Simulation summary

At the r2SCAN+D3(BJ) level, C8H14O6S2 in P-1, #2 shows a volume per atom of 9.0 Å³ per atom. Experimentally, it has a volume of 9.25 Å³/atom (120 K, diffraction).
According to r2SCAN+D3(BJ), C13H10N4S5 in C2, #5 has a D_calc of 1.627 g/cm3, a ⟨dNN⟩ of 1.234 Å, a cell length a of 21.20 Å, a b-axis lattice constant of 5.629 Å, a lattice parameter c of 6.635 Å and a ∠(a, c) of the conventional cell of 99.53 degrees.
According to HSE, LaTlSeTe in P-6m2 has a calculated Eg^dir of 2.692 eV.
According to SOGGA, the Mn-Fe-Al compound Mn2FeAl3 in P4/mmm, #123 has a density of electronic states g(E) within roughly 0.4 eV on either side of the Fermi level of 0.873 states/eV per atom and a largest local spin magnetic moment μ_spin of 2.080 μ_B.
According to HISS, the gadolinium nickel oxide GdNiO2 in P4/mmm, #123 has a magnetization M of 2.00 Bohr magnetons per atom.
At the r²SCAN level, the Pt-Ag-Cu compound PtAg3Cu4 in Pmm2, #25 (-0.75% (010) biaxial strain) shows a maximum distance from Pt to its first-shell neighbors of 2.843 Å and a strain component in the direction normal to (010) of 0.930 %.
At the PBEsol+SOC level, the Sc-Fe-Co compound Sc2FeCo3 in R-3m, #166 shows a density of electronic states g(E) within roughly 0.2 eV on either side of the Fermi level of 1.072 states/eV per atom, a largest local spin magnetic moment μ_spin of 2.151 μ_B and a maximum on-site orbital magnetic moment (absolute value) of 0.071 μ_B.
According to r²SCAN, NbS in P-6m2 (+2% biaxial strain in the (10-10) plane, other dimensions held) has a ⟨dNN⟩ of 2.554 Å, a minimum first-shell coordination distance d_min of Nb of 2.554 Å and a maximum distance from Nb to its first-shell neighbors of 2.565 Å.
According to r²SCAN, tetragonal zircon BiVO4 in I4_1/amd, #141 (+1.5% strain applied along the [001] axis) has an energy difference ΔE with respect to the unstrained lattice of 2.035 meV per atom and a longitudinal stress in uniaxial tension (+) or compression (−) of 3.110 GPa.
At the GGA-PBEsol level, Hf2MnIr2NiAl2 in P-4m2, #115 (fixed Ti2MnIr2NiAl2 cell) shows a ⟨dNN⟩ of 2.572 Å and a mean bond length between the Hf site and its 8 nearest neighbours of 2.579 Å.
At the MS-PBEl level, the strontium cobalt phosphide SrCo4P3 in P4/mmm, #123 shows a volume per atom of 14.3 Å³ per atom.
At the GGA-PBEsol level, HfTa3Si2Ge2 in Pm, #6 shows a calculated band gap of 0.00 eV.
According to GGA-PBEsol, TiSi4C5 in R3m, #160 (+1% strain applied along the [1-100] axis) has a volume per atom of 10.9 Å³ per atom.
At the HSE level, In3GaSbAs3 in R3m, #160 (at 4 gigapascals) shows a calculated Eg^dir of 0.723 eV.
According to HSE, V2MoGe2 in P4/mbm (remark: without LO-TO splitting) has a maximum zone-center phonon frequency (no LO-TO splitting) of 342 cm⁻¹.
According to EAM (force field), the Fe-Ni-Cu compound Fe2Ni9Cu in P4/mmm, #123 has a volume per atom of 11.1 Å³ per atom.
At the BEEF-vdW level, C12H36Cl12O6S6Tc3 in P-1 (remark: doubtful) shows a hole effective mass (harmonic mean over directions) of 6.443 mₑ.
According to MACE-MPA-0 (machine-learned potential), the silver gold indium oxide AgAu3In4O8 in R-3m, #166 has a volume per atom of 15.6 Å³ per atom.
At the DFT-LDA level, C2H5F6N2Bi in P2_1/c, #14 shows a volume per atom of 10.2 Å³ per atom.
At the r²SCAN level, T1-Mo5Si3 (+1.5% strain applied along the [110] axis) shows an average Poisson strain of -0.397 %.
According to r²SCAN, Mn5Co6In in Cmmm has a magnetization M of 1.68 Bohr magnetons per atom.
At the r²SCAN level, the Au-In-Sn compound Au3In4Sn in P4mm, #99 shows a density of electronic states g(E) within roughly 0.2 eV on either side of the Fermi level of 0.324 states/eV per atom.
At the r²SCAN level, Rb2MgIBr3 in Immm, #71 shows a calculated band gap of 4.03 eV.
At the GGA-PBEsol level, the magnesium gold antimonide Mg4Au3Sb in I4/mmm, #139 (remark: without LO-TO splitting) shows a maximum zone-center phonon frequency (no LO-TO splitting) of 291 cm⁻¹.